Q: What does optPBE-vdW give for Ga4Te3Se [No. 156] (6 GPa)?
A: The atomic volume is 26.2 A^3/atom.

Q: What does HSE give for HfZr3CN3 [P3m1]?
A: The D(E) averaged from about 0.2 eV below to about 0.2 eV above E_F is 0.221 states/eV per atom.

Q: What does r²SCAN give for magnesium lanthanum tin oxide (MgLa2SnO6) [No. 148] (remark: without LO-TO splitting)?
A: The highest optical phonon frequency at Γ is 682 cm⁻¹.
Experimentally, MgLa2SnO6 (P21/c) has a highest zone-centre phonon of 668.6 cm⁻¹ (powder, Raman).

Q: What does HSE give for Sc3BiSeTe5 [Cm] (-2% biaxial strain in the (100) plane)?
A: The calculated energy gap is 1.23 eV.

Q: What does GGA-PBEsol give for the Ca-Ni-Ag-Zn compound CaNi2AgZn2 [No. 164] (lattice fixed to that of CaAu2AgZn2) (remark: without LO-TO splitting)?
A: The highest optical phonon frequency at Γ is 196 cm⁻¹.

Q: What does GGA-PBEsol give for HfZr2N3 [P-6m2]?
A: The elastic modulus C33 is 550.4 GPa, the elastic modulus C44 is 127.3 GPa, the Poisson's ratio (Voigt–Reuss–Hill average) is 0.249, the longitudinal wave velocity of the polycrystalline aggregate is 7.121 km s⁻¹, the aggregate shear-wave velocity V_S is 4.114 km s⁻¹ and the Debye temperature from elastic wave velocities is 599.6 K.

Task: estimate the HSE06+D3(BJ) result for Hg2Te2Se3S [Cm] (remark: without LO-TO splitting).
Answer: highest optical phonon frequency at Γ 317 cm⁻¹

Q: What does r²SCAN give for InGaB2P4 [Amm2]?
A: The atomic volume is 16.8 A^3/atom.

Task: estimate the HSE result for antiperovskite AlLu3C [No. 221].
Answer: formation energy per atom -0.57 eV per atom

Task: estimate the GGA-PBEsol result for the Ta-V-Mn compound Ta2V3Mn [No. 166] (remark: without LO-TO splitting).
Answer: highest optical phonon frequency at Γ 422 cm⁻¹

Q: What does GGA-PBEsol give for cesium lithium palladium fluoride (CsLiPdF6) [No. 149]?
A: The lowest Γ-point phonon frequency excluding acoustic modes (imaginary reported as negative) is 48.15 cm⁻¹, the mean clamped-ion dielectric constant is 2.389, the n_∞ (orientational average) is 1.546 and the birefringence n_∥ − n_⊥ relative to the optic axis is -0.018.

Task: estimate the optB88-vdW result for the Ba-Au compound BaAu2 [No. 191].
Answer: D(E) averaged from about 0.2 eV below to about 0.2 eV above E_F 0.314 states/eV per atom

Task: estimate the MACE-MPA-0 (machine-learned potential) result for magnesium tin zinc oxide (Mg3Sn3Zn2O8) [No. 99].
Answer: atomic volume 13.6 A^3/atom

Task: estimate the SevenNet-0 (machine-learned potential) result for barium cadmium hydride (Ba2CdH6) [No. 164].
Answer: VRH shear modulus G 16.80 GPa, polycrystalline Young's modulus (Hill) 44.02 GPa, elastic modulus C11 66.91 GPa, elastic modulus C12 33.04 GPa, elastic modulus C13 22.41 GPa and elastic modulus C33 60.71 GPa

Task: estimate the mBEEF result for strontium copper hydride (SrCuH3) [No. 36].
Answer: m_h* (harmonic average over directions) 0.558 mₑ

Task: estimate the HSE result for CaCs2Br2I2 [No. 139].
Answer: calculated energy gap 5.16 eV